## hexagonal Re2GaC (P6_3/mmc)
rSCAN results
N(E) within ~0.2 eV of E_F: 0.757 states/eV per atom

## tetragonal TaIrRhZn (I-4m2), -0.75% uniaxial strain along [001]
DFT-r2SCAN results
average Poisson strain: 0.309 %

## cubic Cs2PdH6 (Fm-3m)
DFT-PBEsol results
arithmetic mean of the Voigt and Reuss shear moduli: 5.55 GPa
E_VRH: 14.66 GPa
elastic stiffness coefficient c11: 20.86 GPa
elastic stiffness coefficient c12: 9.90 GPa
elastic stiffness coefficient c44: 5.60 GPa

## L12 FePd3, at 10 GPa
DFT-r2SCAN results
lowest ω_opt(Γ) (< 0 if imaginary): 146.6 cm⁻¹

## BaP3 (C2/m)
DFT-r2SCAN results
shortest P–neighbor distance in the first coordination shell: 2.179 angstrom
maximum first-shell P–neighbour separation r_max: 2.227 angstrom

## orthorhombic YPdCdGe2 (F222)
DFT-r2SCAN results
computed energy band gap: 0.00 eV

## orthorhombic indium antimonate (Cmcm)
DFT-HSE06 results
remark: doubtful: two programs disagree under PBEsol
computed energy band gap: 2.63 eV

## monoclinic SnBrI (C2/m), on the lattice of PbBrI
DFT-HSE06 results
computed E_g (direct): 2.644 eV

## A15 Mo3Sn
CHGNet 0.3.0 (machine-learned potential) results
mean atomic volume: 16.9 Å3/atom

## trigonal ZrSnS3Se (P3m1)
rVV10 results
E_form: -1.04 eV/atom

## tetragonal BeZn3Te4 (P-4m2), +2.4% biaxial strain in the (100) plane
DFT-r2SCAN results
mean atomic volume: 28.0 Å3/atom

## tetragonal niobium arsenide (I4_1md), -2% biaxial strain in the (110) plane
DFT-PBEsol results
remark: without LO-TO splitting
highest-frequency Γ mode without LO–TO splitting: 306 cm⁻¹
experiment: unstrained NbAs (non-centrosymmetric body-centred tetragonal (NbAs type), I41md): highest zone-centre phonon = 268.2 cm⁻¹ (single crystal, 300 K, polarized micro-Raman)

## Sr2TiRuO6 (Fm-3m)
DFT-PBEsol results
remark: doubtful: the cell and its end members may not have kept one structure
alloy formation enthalpy from the Pm-3m parent compounds SrTiO3 and SrRuO3: -36.34 meV per atom

## tetragonal BeCu2Br4 (I-42m)
DFT (LDA) results
lowest ω_opt(Γ) (< 0 if imaginary): 55.65 cm⁻¹

## MoAs2 (C2/m), +4.5% uniaxial strain along [001], other dimensions held
DFT-r2SCAN results
mean nearest-neighbour distance: 2.559 angstrom
shortest Mo–neighbor distance in the first coordination shell: 2.601 angstrom
maximum first-shell Mo–neighbour separation r_max: 3.326 angstrom

## orthorhombic Mg5CdTe2SSe3 (Pmm2)
DFT-HSE06 results
mass density: 4.708 g/cm^3
mean nearest-neighbour distance: 2.724 angstrom
a-axis lattice constant: 3.959 angstrom
b lattice parameter: 5.649 angstrom
unit-cell parameter c: 11.96 angstrom
average distance d_avg from S to the 6 nearest atoms: 2.721 angstrom

## cubic lead(IV) sulfide (Pa-3)
LC-ωPBE results
computed energy band gap: 5.76 eV

## tetragonal IrNiCu (I4mm)
r2SCAN+SOC results
mean atomic volume: 12.2 Å3/atom

## cubic TiCu2Ga (Fm-3m)
DFT-PBEsol results
bulk resistivity at room temperature: 19.2 uOhm cm

## rhombohedral ordered Cd0.25Zn0.75Se0.75Te0.25 (R3m)
PET-OMAD-S (machine-learned potential) results
mean atomic volume: 25.1 Å3/atom

## tetragonal B2PN (P-4m2)
MACE-MPA-0 (machine-learned potential) results
remark: doubtful: it relaxed to a cell whose proportions differ from the given one's by over 8%
E_form: -0.31 eV/atom

## half-Heusler TiPtGe (F-43m), +2% uniaxial strain along [111]
DFT-HSE06 results
computed E_g (direct): 2.473 eV

## cubic HfCo4Pt (F-43m)
DFT-r2SCAN results
N(E) within ~0.2 eV of E_F: 1.176 states/eV per atom
degree of spin polarisation around E_F: -61.68 %
maximum site-projected spin moment: 1.853 Bohr magnetons

## monoclinic Rb2AcBiS4 (P2/m)
r2SCAN+SOC results
E_form: -1.51 eV/atom

## Pd2PtCu (P4/mmm)
EAM (force field) results
elastic stiffness coefficient c44: 84.03 GPa
ν (Hill average): 0.354
longitudinal sound velocity v_l (polycrystalline): 4.291 km/s
transverse sound velocity v_t of the polycrystalline aggregate: 2.038 km/s
θ_D^el: 282.9 K

## tetragonal Ca2SbBr (P4/mmm)
DFT-r2SCAN results
mean atomic volume: 30.9 Å3/atom

## TiAg (Pmma), +2.4% biaxial strain in the (010) plane, other dimensions held
HSE03 results
magnetic moment per atom: 0.78 μB/atom

## orthorhombic ordered Mg0.5Zn0.5O (Pmn2_1)
PET-OMat-S+D3(BJ) (machine-learned potential) results
mean atomic volume: 12.5 Å3/atom

## tetragonal V3Mo (P4/mmm)
DFT-PBEsol results
ρ_0λ along c: 4.082 10⁻¹⁶ Ω m²

## cubic NiIn2 (Fm-3m), +2% biaxial strain in the (001) plane
WC results
lowest ω_opt(Γ) (< 0 if imaginary): 132.8 cm⁻¹

## ZrCo2P2 (P-3m1)
DFT-HSE06 results
elastic stiffness coefficient c33: 322.1 GPa
elastic stiffness coefficient c44: 116.0 GPa
ν (Hill average): 0.297
longitudinal sound velocity v_l (polycrystalline): 6.995 km/s
transverse sound velocity v_t of the polycrystalline aggregate: 3.760 km/s
θ_D^el: 523.4 K

## TaRh2Al (P4/mmm)
DFT-PBEsol results
bulk elastic modulus: 238 GPa